First-principles data

Formula & Space group & System & experimental value & Theory & Result \\
\hline
PtNi & R-3m & -0.5% biaxial strain in the (11-20) plane & unstrained Ni0.5Pt0.5 (alloy, Fm-3m): ordered moment 0.28 μB (for Ni, magnetic diffuse neutron scattering) & LDA & density of states within about 0.2 eV of the Fermi level 1.649 states/eV per atom; mean Fermi velocity 3.114 10⁵ m/s; spin polarisation near the Fermi level -57.99 %; largest spin moment on one atom 0.726 μB; energy relative to the unstrained cell 0.970 meV/atom; mean in-plane stress, positive in tension -2.301 GPa \\
GaPdSrBa & #160 & - & - & vdW-DF3-opt1 & volume 34.4 Å³/atom \\
CsInO2 & R-3m & - & - & r²SCAN+rVV10 & volume 16.9 Å³/atom \\
Hf2SrPb2O7 & #139 & - & - & HSE06 & calculated smallest direct gap 3.593 eV \\
TaZr2W3C3 & P3m1 & - & - & GGA-PBEsol & phonon-limited resistivity at 300 K 35.1 μΩ cm \\
Mo3TaSe7Te & #156 & at 4.5 GPa & - & optB86b-vdW & density of states within about 0.4 eV of the Fermi level 0.236 states/eV per atom \\
Zn2HgMgS4 & #160 & -1.2% biaxial strain in the (0001) plane & - & TASK & calculated smallest direct gap 2.130 eV \\
RhPt5 & Cmmm & +3% biaxial strain in the (010) plane, other dimensions held & - & r²SCAN & calculated band gap 0.00 eV \\
InAu5 & #189 & - & - & r²SCAN & density of states within about 0.2 eV of the Fermi level 0.292 states/eV per atom; Drude plasma energy (mean over directions) 7.833 eV; Drude plasma energy (in the basal plane) 7.332 eV; Drude plasma energy (along c) 8.750 eV; resistivity times mean free path, ρλ (mean over directions) 10.30 10⁻¹⁶ Ω m²; resistivity times mean free path, ρλ (in the basal plane) 11.37 10⁻¹⁶ Ω m² \\
PbSi5C6 & #115 & - & - & GGA-PBEsol & lowest optical phonon at the zone centre (negative if imaginary) 94.45 cm⁻¹ \\
PdSe2 & #14 & at 1 GPa & PdSe2 (distorted pyrite-type orthorhombic, Pbca) at ambient pressure: band gap 0.4 eV & GGA-PBEsol & calculated band gap 0.00 eV \\
AlGa3N3Sb & #8 & - & - & GGA-PBEsol & elastic Debye temperature 451.6 K \\